Task: estimate the PBEsol+DMFT result for Al$_4$V$_2$Sc in I4/mmm.
Answer: computed band gap 0.00 eV

Task: estimate the MACE-MPA-0 (machine-learned potential) result for GeSi3 in I-42d (+1.5% uniaxial strain along [100]).
Answer: lowest optical phonon at the zone centre (negative if imaginary) 123.9 cm⁻¹

Q: What does r²SCAN give for zinc-blende magnesium selenide in F-43m ((111) in-plane biaxial strain of +1.5%) (remark: without LO-TO splitting)?
A: The highest zone-center phonon is 268 cm⁻¹.

Task: estimate the MACE-MPA-0 (machine-learned potential) result for Zn$_2$AlBa in Fm-3m.
Answer: lowest optical phonon at the zone centre (negative if imaginary) 86.39 cm⁻¹

Task: estimate the GGA-PBEsol result for Ti$_3$Ge in Pm-3n.
Answer: formation energy -0.47 eV per atom

Q: What does r2SCAN+D3(BJ) give for SnTi$_3$O$_8$ in Immm?
A: The volume is 10.8 Å³ per atom.

Task: estimate the PET-MAD-S 1.6 (machine-learned potential) result for NbTaAu$_5$AgS$_8$ in P-4m2.
Answer: formation energy -0.44 eV per atom

Task: estimate the GGA-PBEsol result for HfPdNiAl in P63mc.
Answer: bulk modulus 168 GPa

Q: What does r²SCAN give for VAu$_3$Se$_4$ in P-43m ((110) in-plane biaxial strain of +1.5%)?
A: The energy relative to the unstrained cell is 1.981 meV/atom and the mean in-plane stress, positive in tension is 0.776 GPa.

Q: What does PBEsol+DMFT give for CuV$_5$ in Cmmm?
A: The largest lasting moment of a d shell in the paramagnet is 0.317 μB, the largest instantaneous moment of a d shell is 1.945 μB and the mass enhancement of the quasiparticles is 1.338.

Task: estimate the GGA-PBEsol result for silver aluminum sulfide in R-3m.
Answer: energy relative to the I-42d structure 17.11 meV/atom

Task: estimate the r²SCAN result for MnTiO$_3$-I (remark: not the ground state; without LO-TO splitting).
Answer: highest zone-center phonon 662 cm⁻¹
In experiments on MnTiO3 (R-3), the highest zone-centre phonon is 684 cm⁻¹ (ilmenite, ceramic, 300 K, Raman spectroscopy).

Task: estimate the HSE result for Pb$_2$SnO$_4$ in P1 (+4.5% biaxial strain parallel to (001), zero out-of-plane strain).
Answer: computed band gap 2.68 eV

Task: estimate the OFR2 result for Ga$_2$AlPd$_4$Sc in P4/mmm.
Answer: formation energy -0.77 eV per atom

Q: What does BEEF-vdW give for CuAgSb in F-43m ((001) in-plane biaxial strain of -1.5%)?
A: The volume is 20.5 Å³ per atom.

Task: estimate the HSE result for BiAuCa$_2$ in Fm-3m.
Answer: volume 27.5 Å³ per atom

Task: estimate the HSE result for Co3Al2Si in P4/mmm.
Answer: density of states within about 0.2 eV of the Fermi level 0.236 states/eV per atom, spin polarisation near the Fermi level 18.63 % and largest spin moment on one atom 0.851 μB

Q: What does MACE-MPA-0+D3(BJ) (machine-learned potential) give for MgSnO3 in P21/m (-3% biaxial strain in the (001) plane)?
A: The energy relative to the unstrained cell is 11.73 meV/atom and the mean in-plane stress, positive in tension is -4.666 GPa.

Task: estimate the optPBE-vdW result for Sr$_2$GeI$_6$ in R-3m.
Answer: hole mass (harmonic mean over directions) 1.829 m_e

Task: estimate the GGA-PBEsol result for Ga$_3$Ag$_2$LiO$_6$ in C2/m (remark: doubtful).
Answer: static dielectric constant 11.8

Task: estimate the HSE result for MnRb$_2$GeS$_4$ in I-42m.
Answer: formation energy -1.04 eV per atom

Q: What does GGA-PBEsol give for ordered Cd$_{0.8}$Zn$_{0.2}$S$_{0.8}$Se$_{0.2}$ in R3m (remark: without LO-TO splitting)?
A: The highest zone-center phonon is 318 cm⁻¹.

Q: What does MACE-MPA-0 (machine-learned potential) give for SnPAsO6 in P312?
A: The shear modulus (Hill average) is 51.42 GPa, the Young's modulus (Hill average) is 135.4 GPa, the elastic constant C11 is 259.0 GPa, the elastic constant C12 is 100.5 GPa, the elastic constant C13 is 67.03 GPa and the elastic constant C33 is 162.3 GPa.

Task: estimate the GGA-PBEsol result for TaNbW4Mo2 in P-4m2.
Answer: density of states within about 0.2 eV of the Fermi level 0.415 states/eV per atom, shear modulus (Hill average) 124.9 GPa, Young's modulus (Hill average) 326.4 GPa, elastic constant C11 443.4 GPa, elastic constant C12 221.5 GPa and elastic constant C13 176.7 GPa